Computed values

At the DFT (PBE) level, Na3TaNb2O9 (space group P-3m1) shows a lattice constant a of 5.618 Å, a lattice constant c of 6.881 Å, a density of 5.118 g/cm³, a mean distance to the nearest neighbour of 2.148 Å, a shortest distance from O to its first shell of neighbours of 1.983 Å and a longest distance from O to its first shell of neighbours of 1.991 Å.
At the SevenNet-l3i5 (machine-learned potential) level, Os (space group P63/mmc) (+3% biaxial strain in the (11-20) plane, other dimensions held) shows a lowest optical phonon at the zone centre (negative if imaginary) of 101.6 cm⁻¹.
According to PET-OMat-S (machine-learned potential), TiZr2NbSi4 (space group Pmm2) has a formation energy of -0.5 eV per atom.
At the DFT (PBE) level, CoNi2GeSi2 (space group Pmm2) (at 4 GPa) shows a density of states within about 0.4 eV of the Fermi level of 0.341 states/eV per atom.
At the PET-OMAD-S (machine-learned potential) level, Sn2Ge5Te7 (space group C2/m) shows a lowest optical phonon at the zone centre (negative if imaginary) of -51.74 cm⁻¹.
According to DFT (PBEsol), BST 50/50 (space group Pmm2) has a formation energy of -3.2 eV per atom.
According to DFT (PBEsol), Mg3CdCu4O8 (space group Pm) has a density of 4.923 g/cm³, a mean distance to the nearest neighbour of 1.953 Å, a lattice constant a of 5.567 Å, a lattice constant b of 3.253 Å, a lattice constant c of 10.75 Å and a β of the conventional cell of 100.4 °.
At the CHGNet 0.3.0 (machine-learned potential) level, TiPtAl2 (space group Fm-3m) (+1% uniaxial strain along [110]) shows a volume of 15 Å³ per atom.
At the WC level, TiVO4 (space group P21/c) shows a density of states within about 0.4 eV of the Fermi level of 0.427 states/eV per atom, a spin polarisation near the Fermi level of 89.77 % and a largest spin moment on one atom of 0.918 μB.
According to DFT (PBEsol), AgPd2Ge (space group Fm-3m) has a volume of 15 Å³ per atom.
According to DFT-LDA, eta2-AlCu (-1.2% uniaxial strain along [001]) has a lattice constant a of 11.81 Å, a lattice constant b of 4.026 Å, a lattice constant c of 6.686 Å, a density of 5.735 g/cm³, a mean distance to the nearest neighbour of 2.412 Å and a shortest distance from Cu to its first shell of neighbours of 2.352 Å. As measured, unstrained AlCu (η, C2/m) has a density of 5.31 g/cm³.
At the PBE0@PBE level, SrAl2HfO6 (space group R32) shows a calculated smallest direct gap of 6.359 eV.
At the DFT (PBE) level, YbScSb4 (space group Amm2) (remark: 4f levels left out) shows a calculated band gap of 0.0 eV.
At the DFT (PBE) level, arsenopyrite (iron arsenide sulfide) (+4.5% shear strain between [100] and [010]) (remark: doubtful) shows a hole mass (harmonic mean over directions) of 1.657 m_e.
According to LAK, HfZrSiGe (space group Pm) (+2% biaxial strain in the (001) plane) has a density of states within about 0.2 eV of the Fermi level of 0.286 states/eV per atom.
According to WC, ZrTi3O8 (space group C222) has a calculated band gap of 2.2 eV.
According to r2SCAN meta-GGA, IrPt3Ge2Si2 (space group Pm) has a density of states within about 0.2 eV of the Fermi level of 0.257 states/eV per atom.
According to HSE06@PBE, GaY5N6 (space group Amm2) has a calculated smallest direct gap of 1.626 eV.
According to PET-OMat-S (machine-learned potential), W6Cr7 (space group R-3m) (-1.5% biaxial strain in the (0001) plane) has an energy relative to the unstrained cell of 7.393 meV/atom and a mean in-plane stress, positive in tension of -5.748 GPa.
At the DFT (PBEsol) level, HgZnGaBi2 (space group P2/m) shows a density of states within about 0.2 eV of the Fermi level of 0.433 states/eV per atom.
At the GFN1-xTB (tight binding) level, RuCo3Si8 (space group C2/m) (remark: without LO-TO splitting) shows a highest zone-center phonon of 415 cm⁻¹.
According to DFT (PBE), LuGaSn (space group Imma) (at 1.5 GPa) has a density of states within about 0.2 eV of the Fermi level of 0.501 states/eV per atom.
At the MACE-MPA-0 (machine-learned potential) level, face-centered cubic elemental ruthenium shows a volume of 14 Å³ per atom. When Ru (P63/mmc) is measured, the volume is 13.55 Å³/atom (diffraction).
According to SevenNet-l3i5 (machine-learned potential), C14 Laves phase TiFe2 (-3% biaxial strain in the (0001) plane) has an energy relative to the unstrained cell of 5.836 meV/atom and a mean in-plane stress, positive in tension of -4.139 GPa.
According to DFT-LDA, AuCo4In3 (space group P-6m2) has a density of states within about 0.2 eV of the Fermi level of 1.143 states/eV per atom, a spin polarisation near the Fermi level of -65.95 % and a largest spin moment on one atom of 1.775 μB.
According to PBE+U, K2VSi3O9 (space group R3) has a largest spin moment on one atom of 1.010 μB.
According to r²SCAN+D3(BJ), WMo2VS8 (space group Imm2) (-1.2% biaxial strain in the (010) plane) has a longest distance from S to its first shell of neighbours of 2.393 Å and a strain normal to the (010) plane of 0.429 %.
At the DFT (PBEsol) level, HfTi3O8 (space group C222) shows a volume of 12 Å³ per atom.
According to DFT (PBEsol), a free-standing 2D crystal of germanium has a work function of 4.6 eV.
According to WC, L12 FeNi3 (space group Pm-3m) has a magnetic moment of 1.2 μB per atom. Experiment gives FeNi3 (Pm-3m) a saturation moment per atom of 1.2 μB (Cu3Au type, ordered, approximate).
According to r2SCAN meta-GGA, Pb2NiWO6 (space group Fm-3m) (+2% uniaxial strain along [001]) has a largest spin moment on one atom of 1.702 μB, an energy relative to the unstrained cell of 2.223 meV/atom and a uniaxial stress, positive in tension of 2.885 GPa.
According to PET-OMat-S (machine-learned potential), Ag3In5Sn3Sb (space group Amm2) (remark: doubtful: it relaxed to a cell whose proportions differ from the given one's by over 8%) has a volume of 27 Å³ per atom.